Simulation summary

Calculations on a (010) slab of Ge3SSeTe (Cm) (7.9 Å thick film) with DFT (PBEsol) yield a VBM depth below vacuum of 4.83 eV.
With HSE06+D3, we obtain for a two-dimensional (2D) nanosheet of SbSe2 (C2/m) (2 ML) a VBM depth below vacuum of 5.46 eV.
Calculations on the (010) surface of BaMgF4 (Cmc21) (21.9 Å film) with DFT (PBEsol) yield a VBM depth below vacuum of 8.03 eV.
With N12-SX, we obtain for a (100) slab of KPbF2Br (Cmcm) (8.9 Å thick film) a VBM depth below vacuum of 6.85 eV.
With DFT (PBEsol), we obtain for a thin (001)-oriented layer of In2HfO5 (~11 Å thick, indexed on the ordered crystal's axes) a VBM depth below vacuum of 6.18 eV.
With BEEF-vdW, we obtain for a (11-20) film of Ga4N3P (about 8 Å thick (on the ordered crystal's own axes), with As for the outermost P) a VBM depth below vacuum of 5.07 eV.
With DFT (PBEsol), we obtain for the (100) surface of KP (P212121) (15.0 Å film) a VBM depth below vacuum of 2.53 eV.
With r2SCAN meta-GGA, we obtain for a sheet of Zr2Se3Te a VBM depth below vacuum of 5.57 eV.
Calculations on the (100) surface of In2PAs (Pca21) (7.3 Å film) with DFT (PBEsol) yield a VBM depth below vacuum of 5.26 eV.
Calculations on a (100) slab of Mg3S2Se (Immm) (3.7 Å thick film) with HSE06 hybrid DFT yield a VBM depth below vacuum of 6.10 eV.
Calculations on a (11-20) slab of Ca2Zn2SiGe (P-6m2) (8.4 Å thick film) with r2SCAN meta-GGA yield a VBM depth below vacuum of 3.72 eV.
With AM05, we obtain for a (100) slab of Cd3SnSe4 (I-42m) (6.2 Å thick film) a VBM depth below vacuum of 5.53 eV.
With HSE06 hybrid DFT, we obtain for a (100) slab of KAlTi2O6 (C2/c) (8.4 Å thick film) a VBM depth below vacuum of 5.60 eV.
With HISS, we obtain for a (001) slab of Ca2CdO3 (Immm) (20.0 Å thick film) a VBM depth below vacuum of 4.50 eV.
Calculations on a neutral S-on-Hf antisite in a sheet of Hf2TiS6 (36-atom cell) with HISS (remark: doubtful) yield a VBM depth below vacuum of 7.29 eV.
With HSE06 hybrid DFT, we obtain for a (110) slab of cubic CsK2Sb (9.1 Å thick film) a VBM depth below vacuum of 2.80 eV. Experiment gives CsK2Sb (Fm-3m) an ionisation energy of 1.9 eV (film, photoemission threshold).